Calculated properties

[PBEsol] CdIn (P4/nmm), (110) surface, slab thickness = 4.5 Å (remark: doubtful: the k-mesh, or the interpolation on it, may be too coarse): N(E) within ~0.2 eV of E_F = 0.699 states/eV per atom
[LDA] Fe2HfO4 (Fd-3m): magnetic moment per atom = 1.14 μB per atom
[r2SCAN] ordered Sn0.25Ge0.5Si0.25 (I2_12_12_1): formation energy from the elements = 0.07 eV/atom
[LDA (VWN)] MoReS4 (Pmmn), free-standing 2D crystal, 1-layer slab: N(E) within ~0.2 eV of E_F = 0.508 states/eV per atom
[r2SCAN] RuNiAl2, (110) surface slab, ~10 Å thick, outermost Al replaced by Si: work function = 4.92 eV
[PET-OMat-S (machine-learned potential)] Pt3PdGeSi3 (Pm), V_{Pt} (q = 0) center (next to 1 Ge, 2 Pd, 2 Pt and 5 Si), 32-atom supercell, elemental reference states: formation energy = 2.16 eV
[PBEsol] SrHfSbBi (R3m), (11-20) surface, slab thickness = 4.3 Å: γ_surf = 0.65 J/m²
[PBE] ScNbSi2 (Pmc21), (010) surface, 5.2 Å film: γ_surf = 1.91 J/m²
[PBEsol] ZrNb2 (P-6m2): N(E) within ~0.4 eV of E_F = 1.209 states/eV per atom
[PBE] PdPt (P4/nmm), (100) surface, slab thickness = 6.9 Å: work function = 4.83 eV
[HSE06@PBE] InGa2Al2N5 (Cm), V_{Ga} (q = 0) center (site 2 of 2), 30 atoms per supercell: theoretical width of the largest electronic gap close to E_F = 1.080 eV, theoretical E_LUMO − E_HOMO = 0.825 eV, total spin moment m_s of the cell = 3 μB, largest atomic spin magnetic moment = 0.247 μB
[rev-vdW-DF2] ordered GeS0.5Se0.5 (Pm), free-standing 2D crystal, 1-layer slab: valence band maximum below the vacuum level = 4.80 eV; vs experimental value: GeS0.5Se0.5 (alloy, Pnma): ionisation energy 5.6 eV (XPS)
[PBE] W3Mo (Immm), (010) surface, 4.5 Å film: γ_surf = 3.00 J/m²
[PET-OMat-S (machine-learned potential)] InCo (Pm-3m), (110) surface, slab thickness = 8.7 Å: γ_surf = 1.02 J/m²
[PBE] Si2CGe (R3m), Sb_{Ge} center, substituted fraction x = 1/7 (remark: doubtful): substitutional energy = 1.47 eV
[PBEsol] ordered Cd0.5Hg0.5Te (P3m1): a = 4.586 angstrom, lattice constant c = 7.516 angstrom, theoretical density = 6.892 g cm⁻³, ⟨d_NN⟩ = 2.809 angstrom, shortest interatomic contact = 2.804 angstrom
[PET-OMat-S (machine-learned potential)] Ti2Mo2CN (I-4m2): lowest Γ-point phonon frequency excluding acoustic modes (imaginary reported as negative) = 117.1 cm^-1
[AM05] orthorhombic ZnSiN2, (100) surface, slab thickness = 7.9 Å: valence band maximum below the vacuum level = 5.53 eV
[PBEsol] Sr2CuO3 (Immm), (100) surface, slab thickness = 3.6 Å: theoretical bandgap = 0.00 eV; vs experimental value: bulk Sr2CuO3 (single-chain cuprate, Immm): band gap 1.5 eV
[PBEsol] Cd3HgSTe2Se (Cm), neutral Hg vacancy, 32-atom cell, from the pure elements: formation energy = 1.96 eV
[PBE+D3] beta-Ge3N4 (P6_3/m): volume per atom = 12.7 Å³ per atom
[optB86b-vdW] ordered CdI1.5Cl0.5 (R-3m), free-standing 2D crystal, 2-layer-thick film: electron affinity = 4.39 eV
[PBE] Au4Ag, (001) surface slab, ~7 Å thick ({110} of the parent cubic lattice), outermost Au replaced by Li: ⟨d_NN⟩ = 2.674 angstrom, height difference Δz between the highest and lowest atoms = 5.258 angstrom, substituent–host NN distance in the slab = 2.629 angstrom
[PBEsol] AlCu (P6_3/mmc), Au_{Cu} center, substituted fraction x = 1/18: a = 2.761 angstrom, lattice constant c = 8.130 angstrom, average distance from the impurity site to the 12 nearest atoms = 2.724 angstrom, change in cell volume per atom = 1.308 %
[PBE+D3] Mg2Ga3AlO8 (Cm), Mg_{Ga} (q = 0) center (4-fold site), 28 atoms per supercell (remark: doubtful): total spin moment m_s of the cell = 0.000 μB, largest atomic spin magnetic moment = 0.000 μB
[r²SCAN+D3(BJ)] CdI2-type MgI2: a = 4.149 angstrom, lattice constant c = 6.900 angstrom, theoretical density = 4.488 g cm⁻³, ⟨d_NN⟩ = 2.917 angstrom, mean interlayer distance = 6.901 angstrom; vs experimental value: a = 4.14, c = 6.9 Å (CdI2 type), density 4.43 g/cm³ (observed density)
[TPSS] tetragonal LaOF (P4/nmm): theoretical width of the largest electronic gap close to E_F = 4.981 eV, theoretical E_LUMO − E_HOMO = 4.981 eV
[MACE-MPA-0 (machine-learned potential)] Sb4PO4Cl (C2/m): formation energy from the elements = -0.99 eV/atom
[r2SCAN] CsRbPdCl6 (F-43m), V_{Cl} (q = 0) center, 36 atoms per supercell: mean outward relaxation of the nearest neighbours around the defect = 0.039 angstrom, largest atomic shift in the host crystal = 0.172 angstrom
[HSEsol] GeP, neutral Ge vacancy (site 2 of 3) in a sheet, 36-atom cell (remark: doubtful: differences from other cells or methods may come from unequal k-meshes, smearings or other settings): theoretical width of the largest electronic gap close to E_F = 0.460 eV, theoretical E_LUMO − E_HOMO = 0.460 eV, total spin moment m_s of the cell = 2 μB, largest atomic spin magnetic moment = 0.349 μB
[PBE] NaAlSSe (R3m), (11-20) surface, slab thickness = 16.2 Å: valence band maximum below the vacuum level = 4.87 eV
[LDA] Ba2ScGaO4F2 (I4/mmm): polycrystalline transverse sound velocity = 3.596 km s⁻¹, θ_D from elastic constants = 506.1 K